compound; space group; system; theory; remark; result; experimental value
GaSr₃P₃; Cmce; neutral Va_Sr (7-fold site), 28-atom supercell; PBEsol; doubtful; "net spin moment of the cell 0.377 μB; largest spin moment on one atom 0.029 μB"; -
zinc-blende indium monobismuthide; -; (110) slab, film 4.8 angstroms in thickness; PBE; -; "mean distance to the nearest neighbour 2.929 Å; distance between the film's outermost nuclei 3.111 Å; shortest distance between two atoms 2.929 Å"; -
Ti₂ZrN₃; P3̄m1; (101̄0) slab, film 5.3 angstroms in thickness; r2SCAN; -; surface energy 2.75 J/m²; -
chalcopyrite CuInSe2; I-42d; (110) surface, 4.1 Å film; LDA; -; ionization potential 5.62 eV; CuInSe2 (I-42d): ionisation energy = 5.65 eV (single crystal, (011) face, photoelectron spectroscopy)
InBr; Cmcm; -; HSE06@PBE; -; computed band gap 1.47 eV; band gap = 2.13 eV (single crystal, 2 K, wavelength-modulated absorption)
MAX-phase GaMo₂C; -; neutral Oᵢ, relative to the pure elements, supercell of 32 atoms; PBEsol; -; defect formation energy -0.71 eV; -
Sn₂GeSi₃N₈; Pm; -; PW91; -; energy of formation -0.40 eV per atom; -
Al₄CuMgO₈; F4̄3m; neutral Va_Al, relative to the pure elements, supercell of 28 atoms; PBEsol; -; defect formation energy 11.05 eV; -
AlIn₂ScN₄; Cm; (010) slab, film 5.1 angstroms in thickness; PBE; doubtful: it includes the strain energy of another functional's geometry; surface energy 1.47 J/m²; -
AlSc₂YN₄; P2/m; -; PBEsol; -; volume 11.4 Å³ per atom; -
In2SeS; Cm; sheet, 1 layer; r²SCAN+D3(BJ)-ATM; -; computed band gap 2.14 eV; -
millerite-type nickel monoselenide; -; (112̄0) slab, film 9.8 angstroms in thickness; PBEsol; -; work function 5.00 eV; -
Zn₃Be₂Se₂Te₃; Cm; -; HSEsol; -; computed band gap 1.65 eV; -
Ga₃Ta₂; -; (100) film, ~10 Å thick ({310} of the parent cubic lattice); PBE; -; work function 4.18 eV; -
AlGa₂InAs₄; R3m; Ru_Ga (site 1 of 4), 1 of 12 replaced; r2SCAN; -; "net spin moment of the cell 1 μB; largest spin moment on one atom 0.548 μB"; -
AlInPAs; P3m1; (112̄0) slab, film 4.1 angstroms in thickness; PBE; -; ionization potential 5.62 eV; -
Ti₄ZrN₅; R3̄m; -; PBEsol; -; bulk modulus 290 GPa; -
beta-disodium disulfide; -; -; PBEsol; -; volume 21.6 Å³ per atom; NaS (R-3m): volume = 26.23 Å³/atom (diffraction)
CuLi; P4/mmm; -; WC; -; resistivity times mean free path, ρλ (along c) 8.819 10⁻¹⁶ Ω m²; -
TiZrCSe; R3m; S_Se, 1 of 7 replaced; PBEsol; -; substitution energy -0.61 eV; -
Mo₂NbS₆; Cm; sheet, 1L; PBE+D3(BJ); -; energy of formation -0.96 eV per atom; -
α-zirconium; -; neutral Cᵢ, 36-atom supercell; PBEsol; -; density of states within about 0.4 eV of the Fermi level 1.032 states/eV per atom; -
cubic aluminium arsenide; -; Cd_Al, 1 of 27 replaced; PBE; -; "lattice constant a 5.747 Å; mean distance from the doped site to its 4 nearest neighbours 2.623 Å; change in volume per atom 0.766 %"; -
AlNb₂C MAX phase; P6₃/mmc; neutral Va_Al, 32-atom supercell; PBE; -; density of states within about 0.4 eV of the Fermi level 0.470 states/eV per atom; -
Nb₅TaN₆; Pmm2; Hf_Nb (site 3 of 3), 20% Hf-doped; PBE; -; "lattice constant a 2.971 Å; lattice constant b 8.659 Å; lattice constant c 5.158 Å; mean distance from the doped site to its 6 nearest neighbours 2.280 Å; change in volume per atom 1.618 %"; -
NbTaScLaO₈; I4̄; -; PBE; -; mean electron mass 2.48 electron masses; -
CoNiSi2; Pmc21; -; PBE; -; energy of formation -0.53 eV per atom; -
Pd₂GeSi; Pmn2₁; (100) slab, film 3.5 angstroms in thickness; LDA; doubtful: it includes the strain energy of another functional's geometry; surface energy 1.34 J/m²; -
SnCdSrH₂; P3m1; (112̄0) slab, film 11.9 angstroms in thickness; RPBE; -; ionization potential 3.89 eV; -
NiCu₃; Pm3̄m; (111) slab, film 6.1 angstroms in thickness; r2SCAN; -; computed band gap 0.00 eV; bulk Cu0.75Ni0.25 (alloy, Fm-3m): band gap = 0 eV (metallic, no gap)
GaAl₅P₆; P31m; -; HSE06+D3(BJ); -; computed band gap 2.49 eV; -
CrKP₂S₇; C2; neutral P_S (site 3 of 4), 33-atom supercell; PBEsol; -; "net spin moment of the cell 8 μB; largest spin moment on one atom 2.773 μB"; -